Computed values

According to PET-OMat-S (machine-learned potential), HfNbN2 (space group P4/mmm) has an elastic modulus C44 of 64.95 GPa, a Poisson's ratio νH in the Hill approximation of 0.321, a longitudinal acoustic velocity (polycrystalline average) of 6.181 km/s, a speed of sound (shear waves, polycrystal) of 3.175 km/s and a θD from the mean sound velocity of 471.2 K.

At the PBEsol level, In2GaAs3 (space group I-4m2) (remark: doubtful) shows an elastic modulus C44 of 39.17 GPa, a Poisson's ratio νH in the Hill approximation of 0.288, a Vickers hardness HV from an empirical formula of 4.424 GPa, a longitudinal acoustic velocity (polycrystalline average) of 4.225 km/s, a speed of sound (shear waves, polycrystal) of 2.306 km/s and a θD from the mean sound velocity of 257.4 K.

In the lab, Rh (Fm-3m) shows a C44 of 184 GPa (single crystal). According to revTPSS, Rh (space group Fm-3m) has an elastic modulus C44 of 219.9 GPa.

According to Stillinger-Weber (force field), Cd3Zn3S5Te (space group P3m1) has an elastic modulus C44 of 30.97 GPa, a Poisson's ratio νH in the Hill approximation of 0.299, a longitudinal acoustic velocity (polycrystalline average) of 5.263 km/s, a speed of sound (shear waves, polycrystal) of 2.819 km/s and a θD from the mean sound velocity of 326.5 K.

At the SCAN level, YRuBi (space group F-43m) shows an elastic modulus C44 of 29.66 GPa, a Poisson's ratio νH in the Hill approximation of 0.334, a longitudinal acoustic velocity (polycrystalline average) of 4.034 km/s, a speed of sound (shear waves, polycrystal) of 2.013 km/s and a θD from the mean sound velocity of 233.1 K.

At the SevenNet-0 (machine-learned potential) level, TiSiC2 (space group P3m1) shows an elastic modulus C44 of 28.31 GPa, a Poisson's ratio νH in the Hill approximation of 0.390, a longitudinal acoustic velocity (polycrystalline average) of 8.967 km/s, a speed of sound (shear waves, polycrystal) of 3.808 km/s and a θD from the mean sound velocity of 564.6 K.

At the MACE-MPA-0 (machine-learned potential) level, Y3LuO6 (space group R3) shows an elastic modulus C44 of 67.58 GPa.

In the lab, SiO2 (P41212) shows a C44 of 67.2 GPa (Brillouin scattering), a Poisson's ratio of -0.164 (single crystal, Brillouin scattering) and a Debye temperature of 475 K (cristobalite, low-temperature limit). In the lab, SiO2 (amorphous) shows a longitudinal speed of sound of 5970 m/s (fused silica) and a transverse speed of sound of 3764 m/s (293 K). According to PET-OMat-S+D3(BJ) (machine-learned potential), α-cristobalite SiO2 (space group P41212) has an elastic modulus C44 of 67.39 GPa, a Poisson's ratio νH in the Hill approximation of -0.079, a longitudinal acoustic velocity (polycrystalline average) of 4.949 km/s, a speed of sound (shear waves, polycrystal) of 3.625 km/s and a θD from the mean sound velocity of 484.2 K.